How well do first-principles methods describe C4H6O6 (P-1)?

Volume: expt.: 8.67 Å³/atom (293 K, diffraction) | calculated: r2SCAN+rVV10 8.02 Å³/atom